[PET-OMat-S (machine-learned potential)] NbVMoSi (space group Ama2): transverse speed of sound in a polycrystal = 3.611 km/s, elastic Debye temperature = 487.2 K
[HSE06] Ir5Rh4Co (space group P4/mmm), (110) slab, 7.6 Å thick layer (remark: doubtful: it includes the strain energy of another functional's geometry): surface energy = 2.9 J/m2
[GGA-PBEsol] BaO2F (space group R3m), point defect V_{O} (q = 0) (5-fold site), supercell size: 32 atoms, reference: pure elements: formation energy = 1.0 eV
[r²SCAN] BaSrCaLaTe4 (space group P2/m): formation energy = -1.9 eV/atom
[HSE06] chalcopyrite AgAlSe2 (space group I-42d), Sc substituting for Al, 1 in 10: calculated widest gap near the Fermi level = 2.396 eV, calculated gap between filled and empty levels = 2.396 eV [experiment: undoped AgAlSe2 (I-42d): band gap = 2.55 eV]
[GGA-PBEsol] IrCo (space group Pnma): volume = 12 Å³/atom
[r²SCAN] Sr3LiPd3 (space group Cmcm): bulk modulus = 44 GPa
[HSE06] LaCuPdSb2 (space group P4/nmm), point defect Cu_{Sb} (q = 0) (4-fold site), 40 atoms per supercell: density of states within about 0.4 eV of the Fermi level = 0.327 states/eV per atom
[GGA-PBEsol] NiTeO4 (space group Imma) (remark: not the ground state): volume = 13 Å³/atom
[PET-OMat-S (machine-learned potential)] Nb6Mo5Co (space group Immm): volume = 17 Å³/atom
[r2SCAN+rVV10] YMn2PN (space group Cmcm), (100) slab, 7.1 Å thick layer: surface energy = 2.0 J/m2
[GGA-PBEsol] MnFe2Ni3 (space group C2/m), (100) slab, 3.7 Å thick layer: work function = 4.4 eV
[LDA+U] Ge2AlTaO6, point defect Bi_{Ge} in a sheet, substituted fraction x = 1/6 (remark: doubtful): ionization potential = 3.7 eV
[r²SCAN] Cu3SbTe4 (space group Pmn2_1): density of states within about 0.4 eV of the Fermi level = 0.384 states/eV per atom
[GGA-PBEsol] Na2SnI3Cl (space group Amm2): density = 3.947 g/cm³, mean distance to the nearest neighbour = 2.951 Å, lattice constant a = 4.435 Å, lattice constant b = 12.02 Å, lattice constant c = 9.169 Å, mean distance from I to its 4 nearest neighbours = 3.193 Å
[GGA-PBEsol] ZnVF5 (space group C2/c): largest spin moment on one atom = 1.587 μB